Experimentally, Ni3Mn (Pm-3m) has a volume of 11.60 Å³/atom (diffraction). At the MEAM (force field) level, L12 Ni₃Mn (Pm3̄m, No. 221) shows a volume per atom of 11.3 Å^3/atom. As measured, GeO2 (P3221) has a volume of 13.54 Å³/atom (298 K, diffraction). According to MACE-MPA-0+D3(BJ) (machine-learned potential), α-quartz GeO₂ (P3₂21, No. 154) has a volume per atom of 13.8 Å^3/atom. According to MACE-MPA-0+D3(BJ) (machine-learned potential), LiAlS₂ (C2, No. 5) has a volume per atom of 19.2 Å^3/atom. Experimentally, TiAl2 (Cmmm) has a volume of 16.09 Å³/atom (diffraction). According to LDA, h-TiAl₂ has a volume per atom of 15.1 Å^3/atom. According to PET-MAD-S 1.6 (machine-learned potential), orthorhombic ZnSiN2 (Pna21) has a volume per atom of 10.3 Å^3/atom. At the PBE level, TaNbN₂ (P6̄m2, No. 187) shows a volume per atom of 10.9 Å^3/atom. According to SevenNet-l3i5 (machine-learned potential), In2GaAlP3As (Cm) has a volume per atom of 24.2 Å^3/atom. When TiSi2 (Fddd) is measured, the volume is 14.14 Å³/atom (diffraction). According to MACE-MPA-0 (machine-learned potential), C49 TiSi₂ (Cmcm, No. 63) has a volume per atom of 14.3 Å^3/atom.